CaSO4 (anhydrous calcium sulfate) [F-43m] by PBEsol+D3(BJ) => volume per atom 25.1 Å^3/atom [experimental value: CaSO4 (Cmcm): volume = 12.73 Å³/atom (diffraction)]
ReSeTe [P63mc] by PBE+D3(BJ) => density of electronic states g(E) within roughly 0.2 eV on either side of the Fermi level 0.819 states/eV per atom, Hill-averaged shear modulus G_H 30.12 GPa, E_VRH 73.89 GPa, elastic stiffness constant C11 96.11 GPa, elastic stiffness constant C12 9.89 GPa, elastic stiffness constant C13 31.79 GPa
NbWTi2O8 [Cm], +1% biaxial strain in the (001) plane by r²SCAN => density of electronic states g(E) within roughly 0.4 eV on either side of the Fermi level 0.157 states/eV per atom, total energy per atom referenced to zero strain 2.988 meV/atom, mean in-plane stress σ_∥ (positive = tensile) 3.949 GPa
HfZrTiN3 [I4mm], +1.5% biaxial strain in the (100) plane by PBEsol => c-axis length 13.52 Å, crystallographic density D_x 8.914 g/cm3, average nearest-neighbour interatomic distance 2.191 Å, minimum first-shell distance around Hf 2.136 Å, maximum first-shell bond length around hafnium 2.318 Å, lattice strain perpendicular to the (100) planes -1.009 %
Mo3ReS8 [Imm2], -1.5% biaxial strain in the (010) plane, other dimensions held by vdW-DF => calculated bandgap energy 0.00 eV
LaAuSb2 [P4/nmm] by PET-OMat-S (machine-learned potential) => elastic stiffness constant C44 33.75 GPa, isotropic Poisson ratio (VRH) 0.297, longitudinal acoustic velocity (polycrystalline average) 3.304 km/s, transverse acoustic velocity v_T in polycrystalline form 1.776 km/s, elastic Debye temperature θ_D 198.1 K
NiFe3O6 [R3] by CHGNet 0.3.0 (machine-learned potential) => volume per atom 10.4 Å^3/atom
Pt2Al3 [P-3m1] by PBEsol => density of electronic states g(E) within roughly 0.2 eV on either side of the Fermi level 0.173 states/eV per atom, unscreened plasma energy averaged over polarisation directions 5.432 eV, basal-plane Drude plasma energy ħω_p 5.931 eV, ħω_p,c 4.263 eV, ρ_0λ averaged over transport directions 17.12 10⁻¹⁶ Ω m², product of resistivity and electron mean free path in the ab plane 14.35 10⁻¹⁶ Ω m²
hcp copper [P63/mmc], started as hcp by EAM (force field) => volume per atom 12.0 Å^3/atom [experimental value: Cu (Fm-3m): volume = 11.50 Å³/atom (diffraction)]
Cu4GaTaO8 [I-4m2] by LDA (remark: doubtful: it includes the strain energy of another functional's geometry) => enthalpy of formation -1.44 eV atom⁻¹
CaRuO2S [P4/mmm] by r²SCAN => density of electronic states g(E) within roughly 0.2 eV on either side of the Fermi level 0.618 states/eV per atom, electron spin polarization in an energy window around E_F 31.73 %
InGa6P2Sb5 [R3m] by SevenNet-l3i5 (machine-learned potential) => elastic stiffness constant C44 17.13 GPa, isotropic Poisson ratio (VRH) 0.300, Vickers hardness (empirical model) 2.971 GPa, longitudinal acoustic velocity (polycrystalline average) 3.646 km/s, transverse acoustic velocity v_T in polycrystalline form 1.947 km/s, elastic Debye temperature θ_D 214.5 K
NaYAsBr [R3m], -2% biaxial strain in the (0001) plane by LDA => lattice strain perpendicular to the (0001) planes 1.679 %
PrLa4Co10P10 [I4/mmm] by PBE => volume per atom 15.9 Å^3/atom
SbNbO4 [Pnna] by PBE => volume per atom 14.3 Å^3/atom [experimental value: SbNbO4 (Pna21): volume = 13.47 Å³/atom (diffraction)]
In2SbAsSe3Te3, sheet by PBEsol => calculated bandgap energy 0.43 eV
Co2PtPd [P4mm], -1.2% biaxial strain in the (110) plane by PBE => lattice strain perpendicular to the (110) planes 1.300 %
CdSnAs2 (cadmium tin diarsenide) [I-42d], on the lattice of CdGeAs2 by PBEsol => average nearest-neighbour interatomic distance 2.535 Å, average Sn-site bond length (4 nearest neighbors) 2.536 Å
zinc-blende ZnSe by LAK => volume per atom 23.8 Å^3/atom [experimental value: volume = 22.55 Å³/atom (diffraction)]
LuScAuGa [F-43m] by PBE => calculated bandgap energy 0.00 eV
SnGe3 [P-3m1] by PBEsol (remark: without LO-TO splitting) => ω_max(Γ) 270 1/cm
WSTe [R3m], -0.5% biaxial strain in the (0001) plane by PET-OMat-S+D3(BJ) (machine-learned potential) (remark: without LO-TO splitting) => ω_max(Γ) 401 1/cm
Ba2TiPbO6 [P4/mmm] by PET-OMat-S (machine-learned potential) => volume per atom 14.8 Å^3/atom
Rb2LiSbI6 [Fm-3m] by PET-OMat-S (machine-learned potential) => enthalpy of formation -1.08 eV atom⁻¹